NaIn (space group Fd-3m) was studied in r2SCAN meta-GGA, where its cell volume per atom equals 24.6 A^3/atom. Measurements on NaIn (Fd-3m) find a volume of 24.63 Å³/atom (diffraction). Within DFT (PBE), antifluorite potassium telluride is found to have a cell volume per atom of 46.8 A^3/atom. In experiments on it, the volume is 45.15 Å³/atom (diffraction). VTa2N3 (space group P-6) was studied in rVV10, where its cell volume per atom equals 11.0 A^3/atom. molybdenum (space group Im-3m) (-0.8% biaxial strain in the (001) plane) was studied in PW91, where its cell volume per atom equals 15.7 A^3/atom. As measured, unstrained Mo (Im-3m) has a volume of 15.58 Å³/atom (diffraction).